Computed values

intermetallic BaMgAu (space group P4/nmm)
functional: v2-sregTM
calculated energy gap: 0.0 eV

lanthanum yttrium molybdenum nitride LaYMo$_2$N$_6$ (space group Amm2), -2.25% biaxial strain in the (010) plane, other dimensions held
functional: r²SCAN
remark: doubtful
mean clamped-ion dielectric constant: 8.812
n$_{avg}$ (long-wavelength limit, mean over directions): 2.968

Zn2OCl2 (space group P-3m1)
functional: M06-SX
calculated energy gap: 3.6 eV

CdHg$_4$Se$_3$Te$_2$ (space group Imm2)
functional: SOGGA
remark: without LO-TO splitting
highest phonon wavenumber at q = 0 (without LO–TO splitting): 173 cm⁻¹

lead silicide Pb$_3$Si$_5$ (space group R3m)
functional: r²SCAN
formation energy per atom: 0.4 eV atom⁻¹

Mg4NiGa (space group I422)
functional: HSE
average DOS within approximately ±0.2 eV of the Fermi level: 0.280 states/eV per atom
VRH shear modulus G: 19.38 GPa
modulus of elasticity (Hill average): 52.45 GPa
single-crystal elastic constant C11: 73.17 GPa
single-crystal elastic constant C12: 69.09 GPa
single-crystal elastic constant C13: 33.70 GPa

intermetallic NbRu$_2$RhAl$_2$ (space group P2/m)
functional: rev-vdW-DF2
average DOS within approximately ±0.4 eV of the Fermi level: 0.270 states/eV per atom

nickel platinum fluoride NiPtF$_6$ (space group R$\bar{3}$), +0.75% biaxial strain in the (10-10) plane
functional: PBEsol+U
calculated energy gap: 2.2 eV

lutetium rhodium fluoride LuRhF$_6$ (space group R$\bar{3}$)
functional: r²SCAN
VRH shear modulus G: 22.92 GPa
modulus of elasticity (Hill average): 49.67 GPa
single-crystal elastic constant C11: 41.34 GPa
single-crystal elastic constant C12: -9.43 GPa
single-crystal elastic constant C13: 21.69 GPa

intermetallic Ca$_2$Al$_2$In (space group Immm), on the lattice of Ca2Zn2In
functional: GGA-PBEsol
electron-phonon coupling strength λ: 0.560
electron mean free path (EMFP) at 300 K: 5.155 nm

yttrium palladium silicide YPd$_6$Si (space group P4/mmm)
functional: r²SCAN-L
average DOS within approximately ±0.2 eV of the Fermi level: 0.373 states/eV per atom

intermetallic Ti$_4$Co$_2$Al$_3$Ga$_3$ (space group I4/mmm)
functional: BLYP
mean atomic volume: 15 Å3/atom

In$_2$Ga$_2$P$_2$SbAs (space group P2)
functional: DFT-LDA
mean atomic volume: 25 Å3/atom

Ca2SnSe2S (space group Imm2), +1.5% biaxial strain in the (001) plane
functional: DFT-LDA
mean atomic volume: 25 Å3/atom

intermetallic Nb$_6$SnBi (space group Pm$\bar{3}$)
functional: HSE
min. optical phonon freq. at Γ (imag. as negative): 91.51 cm⁻¹

Mg2Ga2PN (space group Imma)
functional: BEEF-vdW
mean atomic volume: 17 Å3/atom

intermetallic Pd$_2$AuAl$_3$ (space group P4/mmm)
functional: r²SCAN+rVV10
formation energy per atom: -0.7 eV atom⁻¹

B2 PdCu (space group Pm-3m)
functional: GGA-PBEsol
bulk modulus B: 185 GPa

AuSiAs (space group R3m)
functional: GGA-PBEsol
mean atomic volume: 22 Å3/atom

CaF2 (space group Fm-3m)
functional: HSE06+BSE
E$_b$ (lowest direct exciton): 1.411 eV
first bright exciton energy E$_X$: 8.289 eV
real part of the complex refractive index at 589 nm with excitonic effects: 1.577
measured: exciton binding energy = 1 eV (single crystal, from exciton peak to conduction band bottom, spectra accuracy about 0.6 eV, X-ray emission/quantum yield spectra), refractive index = 1.434 (at 589 nm)

PbSi3CGe3 (space group Pmm2), +1.2% biaxial strain in the (100) plane
functional: PET-MAD-S 1.6 (machine-learned potential)
elastic strain energy: 2.972 meV atom⁻¹
mean in-plane stress σ$_∥$ (positive = tensile): 1.967 GPa

intermetallic BaCuGa (space group P$\bar{6}$m2)
functional: GGA-PBEsol
formation energy per atom: -0.2 eV atom⁻¹

K2MgGeTe4 (space group I-42m), on the lattice of K2MgSnTe4
functional: GGA-PBEsol
remark: without LO-TO splitting
highest phonon wavenumber at q = 0 (without LO–TO splitting): 253 cm⁻¹

HfPt$_3$S$_3$Se$_5$ (space group Pm)
functional: DFT-LDA
remark: doubtful: it includes the strain energy of another functional's geometry
formation energy per atom: -0.6 eV atom⁻¹